{"formula": "HfZr₂SiO₈", "sg": "C2/m", "case": "-3% [100] uniaxial strain", "xc": "GW (G0W0@PBE)", "calculated energy band gap [eV]": 4.17}
{"formula": "Li₃WBr₆", "sg": "Fm3̄m", "xc": "DFT-PBEsol", "calculated energy band gap [eV]": 0.00}
{"formula": "β-sodium thioantimonate", "case": "at a pressure of 2 GPa", "xc": "HSE06@PBE", "calculated energy band gap [eV]": 3.07}
{"formula": "tetragonal PbTiO3", "sg": "P4mm", "xc": "DFT-HSE06", "calculated energy band gap [eV]": 3.23}
{"formula": "TaMo₃S₈", "sg": "Imm2", "case": "+1.5% (010) biaxial strain", "xc": "GFN1-xTB (tight binding)", "remark": "doubtful: it relaxed to a cell whose proportions differ from the given one's by over 8%", "calculated energy band gap [eV]": 0.00}
{"formula": "Mg₂GaAl₃O₈", "sg": "C2/m", "case": "(100)-plane biaxial strain: -2.4%, cell clamped out of plane", "xc": "DFT-PBE", "calculated energy band gap [eV]": 4.19}
{"formula": "Si₂CSn", "sg": "Pmm2", "xc": "revTPSS", "calculated energy band gap [eV]": 0.00}
{"formula": "MnFeCo₃Ni₃", "sg": "P4mm", "case": "keeping the MnFePd₃Ni₃ lattice", "xc": "rSCAN", "calculated energy band gap [eV]": 0.00}
{"formula": "Pb2ZrTiO6", "sg": "I4/m", "case": "+2% biaxial strain in the (110) plane", "xc": "DFT-PBEsol", "calculated energy band gap [eV]": 2.02}
{"formula": "WMoSe₂Te₂", "sg": "P6̄m2", "case": "-0.5% (0001) biaxial strain", "xc": "HSE06@PBE", "remark": "doubtful: the step to a band edge, which was taken from another method's bands, may not hold here", "calculated energy band gap [eV]": 1.18}
{"formula": "indium monosulfide", "case": "ultrathin sheet, uniaxial strain εyy = -0.8%, y in-plane and ⊥ shortest lattice vector", "xc": "r2SCAN+D4", "calculated energy band gap [eV]": 2.19}
{"formula": "BaCaHfZrO6", "sg": "I-4", "xc": "DFT-PBEsol", "calculated energy band gap [eV]": 3.86}
{"formula": "InGaP2", "sg": "P3m1", "case": "+0.8% uniaxial strain along [0001]", "experimental value": "unstrained Ga0.5In0.5P (alloy, F-43m): band gap 1.9 eV (298 K, direct, random alloy (disordered Ga/In))", "xc": "PBE0@PBE", "calculated energy band gap [eV]": 2.24}
{"formula": "rutile-type calcium bromide", "case": "-1% [110] uniaxial strain", "xc": "HSE06@PBE", "calculated energy band gap [eV]": 5.84}
{"formula": "scandium tantalate", "sg": "C2/c", "xc": "DFT-PBEsol", "calculated energy band gap [eV]": 3.72}
{"formula": "VReS₂Te₂", "sg": "P6̄m2", "case": "(0001)-plane biaxial strain: +1.5%, cell clamped out of plane", "xc": "PBE+D3(BJ)", "calculated energy band gap [eV]": 0.00}
{"formula": "InGaPAs", "sg": "R3m", "case": "-1% (0001) biaxial strain", "xc": "DFT-PBEsol", "remark": "doubtful: the gap is so narrow that the bands may be crossed or inverted", "calculated energy band gap [eV]": 0.11}
{"formula": "BaSiO3", "sg": "Amm2", "case": "+2% biaxial strain in the (001) plane, other dimensions held", "xc": "DFT-PBE", "calculated energy band gap [eV]": 2.80}
{"formula": "Ga2TeSe", "sg": "P3m1", "case": "+1.6% biaxial strain in the (0001) plane", "experimental value": "GaTe0.5Se0.5 (alloy, monoclinic, C2/m): band gap 1.8 eV (nanostructure, photoluminescence)", "xc": "r2SCAN+D3(BJ)", "calculated energy band gap [eV]": 0.51}
{"formula": "Li₂TaAsO₆", "sg": "P4/m", "xc": "DFT-HSE06", "calculated energy band gap [eV]": 2.14}
{"formula": "HfZrCl₈", "sg": "P2", "case": "+1% (001) biaxial strain", "xc": "PBE0@PBE", "calculated energy band gap [eV]": 6.00}
{"formula": "Ta₃SbO₁₀", "sg": "P4mm", "xc": "DFT-HSE06", "calculated energy band gap [eV]": 3.11}
{"formula": "SiGe₂N₄", "sg": "P2₁/m", "xc": "HSE06@PBE", "calculated energy band gap [eV]": 4.25}
{"formula": "BaSrPb₂O₆", "sg": "Pmma", "case": "Pmma-ordered, unlike-pair fraction 67%", "xc": "HSE06@PBE", "calculated energy band gap [eV]": 0.80}